First-principles data

Crystal  Space group  Case  Functional  Remark  Result  expt.
SrCa₂PbO  P4/mmm, no. 123  -  LAK  doubtful: the cell and its end members may not have kept one structure  formation energy referenced to the Pm3̄m phases of Sr₃PbO and Ca₃PbO 24.57 meV per atom  -
TaVC₂  P4/mmm, no. 123  neutral N interstitial, supercell size: 32 atoms, reference: pure elements  r2SCAN  -  energy of formation 4.01 eV  -
(001) perovskite BaZrS₃ surface  Pnma, no. 62  slab thickness = 10.4 Å  PBEsol  -  E_surf 0.61 J m⁻²  -
rock salt InN  Fm3̄m, no. 225  neutral N vacancy defect, supercell of 32 atoms  PBEsol  -  electronic DOS in a window of about ±0.4 eV centered on the Fermi energy 0.089 states/eV per atom  -
GaAlAsP  P3m1  -  LDA  -  Γ-point frequency of the computational cell's topmost phonon branch 424.7 cm⁻¹  -
GeSi4C5  P3m1  Al substituting for Si (site 2 of 4), 1 in 16  GFN1-xTB (tight binding)  -  calculated maximum gap around the Fermi energy 2.043 eV; calculated ε(lowest unoccupied) − ε(highest occupied) 0.000 eV  -
HfZr₂TiO₈  P4̄2m, no. 111  -  PBE  -  Γ-point frequency of the computational cell's topmost phonon branch 714.5 cm⁻¹; formation energy referenced to the P4̄3m phases of Zr₃TiO₈ and Hf₃TiO₈ 0.454 meV per atom  -
AgGaNBr  R3m  (11-20) surface, 5.0 Å film  PBEsol  -  average nearest-neighbor distance 2.080 angstrom; distance between the top and bottom atomic planes of the slab 5.087 angstrom; smallest interatomic separation 1.836 angstrom  -
Ge3Si5  Amm2  neutral Si vacancy (site 3 of 4), under +1% of biaxial strain in the (100) plane ({110} on the underlying cubic axes), 32-atom cell  PBEsol  -  mean radial displacement of the defect's first coordination shell (positive outward) -0.145 angstrom; maximum host-atom displacement 0.367 angstrom  -
W₃S₄Se₂  Cm, no. 8  freestanding sheet, 2 layers thick  HSE06@PBE  -  calculated band gap E_g 1.73 eV  -
SnSSe  P6₃mc, no. 186  with +0.75% equibiaxial strain parallel to (0001) in the ordered crystal's frame  HSE06+D3(BJ)  -  calculated maximum gap around the Fermi energy 1.314 eV; calculated ε(lowest unoccupied) − ε(highest occupied) 1.314 eV  SnSSe (alloy, P-3m1): band gap 1.59 eV (nanostructure, diffuse reflectance)
(100) beta-Ga₂O₃ surface  -  slab thickness = 11.9 Å  CHGNet 0.3.0 (machine-learned potential)  -  E_surf 0.26 J m⁻²  -